Simulation summary

Ni (space group Fm-3m, #225), started as Fmmm by DFT (PBE) → elastic constant C12 156.8 GPa, elastic constant C44 129.5 GPa, largest spin moment on one atom 0.669 μB, energy relative to the fcc structure 0.00 meV/atom, Poisson's ratio (Hill average) 0.292, longitudinal speed of sound in a polycrystal 6.000 km/s; vs observed: C12 = 154.9 GPa (fcc, 298 K), C44 = 118.5 GPa (single crystal, magnetically saturated), ordered moment = 0.6 μB (for Ni, reduced to saturation at 0 K), Poisson's ratio = 0.31 (fcc, 298 K), longitudinal speed of sound = 5480 m/s, or 5.48 km/s (polycrystal, unmagnetized)
alpha-Fe by DFT (PBEsol) → elastic constant C12 169.6 GPa, elastic constant C44 131.7 GPa, largest spin moment on one atom 2.124 μB, Poisson's ratio (Hill average) 0.294, longitudinal speed of sound in a polycrystal 6.513 km/s, transverse speed of sound in a polycrystal 3.518 km/s; vs observed: C12 = 134.6 GPa (α, bcc, single crystal, 300 K), C44 = 117 GPa (bcc), ordered moment = 2.2 μB (for Fe, neutron scattering), Poisson's ratio = 0.29 (α, bcc), longitudinal speed of sound = 5920 m/s (acoustic wave velocities), transverse speed of sound = 3240 m/s (298 K, Armco iron)
β-Co by DFT (PBEsol) (remark: doubtful) → elastic constant C12 192.5 GPa, Poisson's ratio (Hill average) 0.293, longitudinal speed of sound in a polycrystal 6.421 km/s; vs observed: C12 = 160 GPa (298 K), Poisson's ratio = 0.337 (β (fcc), 298 K); Co (P63/mmc): longitudinal speed of sound = 5.88 km/s (293 K)